1. In2Pb (Fd-3m): PET-OMat-S (machine-learned potential) bulk modulus B 33 GPa
2. Sn2PbSiO8 (P2): SevenNet-0 (machine-learned potential) bulk modulus B 177 GPa
3. NaAg3I4 (P-43m): DFT-PBEsol bulk modulus B 26 GPa
4. CaZrSb2 (R-3m): BLYP bulk modulus B 50 GPa
5. CrVAs2 (P-3m1): PET-OMat-S (machine-learned potential) bulk modulus B 75 GPa
6. zinc-blende ZnSe (F-43m): DFT-r2SCAN bulk modulus B 65 GPa [measured: bulk modulus = 62.4 GPa]
7. Mn3CuZn4 (Cmmm): PET-OMat-S (machine-learned potential) bulk modulus B 91 GPa
8. Sc2Al2As3N (I4/mmm): MACE-MPA-0 (machine-learned potential) bulk modulus B 89 GPa
9. Mg4S2SeTe (Imma), Imma order with 62% unlike pairs: PET-OMat-S (machine-learned potential) bulk modulus B 60 GPa
10. Ti3W3Al2C4 (P-3m1): PET-MAD-S 1.6 (machine-learned potential) bulk modulus B 187 GPa
11. Mg2HgSeTe2 (P3m1): SevenNet-0 (machine-learned potential) bulk modulus B 36 GPa
12. Ge3C (P-4m2): MACE-MPA-0 (machine-learned potential) (remark: doubtful: it relaxed to a cell whose proportions differ from the given one's by over 8%) bulk modulus B 132 GPa
13. ordered W0.5Mo0.5N (Pmm2): SevenNet-l3i5 (machine-learned potential) bulk modulus B 340 GPa
14. AgZn (P-6m2): DFT-PBEsol bulk modulus B 109 GPa
15. TiFe2Co2Ni7 (P-4m2): MACE-MPA-0 (machine-learned potential) bulk modulus B 201 GPa
16. LaGe3 (Pm-3m): DFT-r2SCAN bulk modulus B 72 GPa